According to MACE-MPA-0 (machine-learned potential), tetragonal Sr2RuNbO6 (I4/m) (+0.75% biaxial strain parallel to (001)) has a strain energy of 1.012 meV per atom and an average in-plane stress (tensile positive) of 1.619 GPa. According to rSCAN, trigonal CrTiNbN3 (P-3m1) ([0001] axis strained by +3.6%, remaining dimensions unchanged) has a density of electronic states g(E) within roughly 0.4 eV on either side of the Fermi level of 0.411 states/eV per atom, a spin polarization near E_F of 4.04 % and a maximum site-projected spin moment of 2.653 μ_B. According to LDA, tetradymite-type Bi2SeTe2 (R-3m) has an average volume per atom of 31 Å³ per atom. At the LDA level, Ge2As2O5 (P-3m1) (on the lattice of Ge2V2O5) shows a calculated VBM–CBM gap of 0.0 eV. At the PBE level, GaAl2Sb3 (P3m1) shows an effective mass of electrons of 0.03 mₑ. At the PBEsol level, stannite-type CZTSe (6 GPa) shows an average volume per atom of 21 Å³ per atom. When Cu2ZnSnSe4 (I-42m) at ambient pressure is measured, the volume is 22.93 Å³/atom (diffraction). At the PBE level, rhombohedral Hf3W3Ga2 (R32) (+1.5% biaxial strain in (0001), no Poisson relaxation) shows a calculated VBM–CBM gap of 0.0 eV. At the PBE level, tetragonal Sr2FeOsO6 (P4/mmm) shows an a-axis lattice constant of 5.677 Å, a unit-cell parameter c of 3.854 Å, a crystallographic density D_x of 6.915 g cm⁻³ and a mean nearest-neighbour (NN) spacing of 2.120 Å. At the optB88-vdW level, cubic Sn3AlN (Pm-3m) (remark: doubtful: it includes the strain energy of another functional's geometry) shows a heat of formation of 0.5 eV atom⁻¹. At the GLLB-SC level, alpha-Al2O3 (R-3c) (-3.6% biaxial strain in the (0001) plane) shows an effective mass of electrons of 0.44 mₑ. According to B3LYP, cubic ordered Al0.75In0.25P (P-43m) (+0.5% biaxial strain parallel to (001)) has a calculated direct band gap of 3.092 eV. At the r2SCAN level, orthorhombic KNb2VO7 (Pmc21) shows a maximum site-projected spin moment of 1.910 μ_B. According to LDA, orthorhombic SnGeSeTe (Pmc21) (+2% biaxial strain in (100), no Poisson relaxation) has a calculated VBM–CBM gap of 0.3 eV. According to rev-vdW-DF2, tetragonal zirconium silicate (I41/amd) (+3% biaxial strain parallel to (100)) has a calculated direct band gap of 4.472 eV. According to PBE, cubic SrTiO3 (Pm-3m) (+2.4% uniaxial strain along [111]) has a calculated direct band gap of 2.016 eV. When unstrained SrTiO3 (cubic perovskite, Pm-3m) is measured, the smallest direct gap is 3.75 eV (Γ-Γ). At the PBEsol level, monoclinic Na6LiCuS4 (C2/m) shows an effective mass of electrons of 0.35 mₑ. According to MACE-MPA-0 (machine-learned potential), tetragonal TiRuIrAl (P4mm) (+3.6% biaxial strain in (110), no Poisson relaxation) has a lowest optical phonon frequency at Γ (imaginary shown as negative) of 99.77 cm^-1. At the PBE level, rhombohedral MgZn3SnO6 (R3m) (under uniaxial strain of -0.5% in the [1-100] direction) shows a strain energy of 0.127 meV per atom and a uniaxial stress (tension positive) of -0.594 GPa. At the r2SCAN level, ZnCdTe2 (P-4m2) (+2.4% biaxial strain in the (001) plane) shows a strain energy of 5.555 meV per atom and an average in-plane stress (tensile positive) of 1.182 GPa. According to MACE-MPA-0 (machine-learned potential), monoclinic ZrPtP2Cl2 (P2/m) has an average volume per atom of 21 Å³ per atom. At the SevenNet-l3i5 (machine-learned potential) level, cubic MgCuAl4O8 (F-43m) (remark: without LO-TO splitting) shows a highest-frequency Γ mode without LO–TO splitting of 725 cm^-1. According to PET-MAD-S 1.6 (machine-learned potential), tetragonal Ba3Sn2 (P43212) (under uniaxial strain of -0.5% in the [001] direction) has an average volume per atom of 40 Å³ per atom. According to PBEsol, monoclinic Ag2CuSn (P21/m) (-0.75% biaxial strain parallel to (010)) has an average volume per atom of 17 Å³ per atom. According to AM05, BeMgO2 (P3m1) has an average volume per atom of 10 Å³ per atom. At the PBEsol level, rhombohedral lanthanum gallate (-1.5% biaxial strain parallel to (0001)) (remark: doubtful) shows a reciprocal of the direction-averaged inverse hole effective mass of 1.614 mₑ. At the r2SCAN level, Lu2Co3Si5 (Ibam) shows an average volume per atom of 14 Å³ per atom. At the PBEsol level, SnGe3Si2N8 (Pm) (+6.75% shear strain between [001] and [010]) (remark: doubtful) shows a reciprocal of the direction-averaged inverse hole effective mass of 1.851 mₑ. At the PBE level, triclinic Na3LiFe4S8 (P1) shows a crystallographic density D_x of 2.588 g cm⁻³, a mean nearest-neighbour (NN) spacing of 2.330 Å, an a-axis lattice constant of 6.400 Å, a lattice constant b of 6.641 Å, a unit-cell parameter c of 8.390 Å and a mean radius of the first coordination shell around the sulfur site of 2.294 Å. According to r2SCAN, Nb (Im-3m) has a density of electronic states g(E) within roughly 0.2 eV on either side of the Fermi level of 1.471 states/eV per atom and a mean Fermi speed of 5.757 10⁵ m/s. At the HSE06@PBE level, rutile tin dioxide (P42/mnm) ([001] axis strained by +1.5%, remaining dimensions unchanged) shows a calculated VBM–CBM gap of 2.1 eV. When unstrained SnO2 (P42/mnm) is measured, the band gap is 3.6 eV (bulk). According to PBEsol, trigonal LAO (P3m1) has a static dielectric constant ε_0 of 24. In the lab, LaAlO3 (perovskite, R-3c) shows a static permittivity of 23. According to LDA, tetragonal Sn2ZrTiO4S2 (I4mm) has a reciprocal of the direction-averaged inverse hole effective mass of 0.343 mₑ, a G_H of 35.19 GPa, a Young's modulus (Voigt–Reuss–Hill average) of 94.19 GPa, an elastic stiffness coefficient c11 of 213.5 GPa and an elastic stiffness coefficient c12 of 52.77 GPa.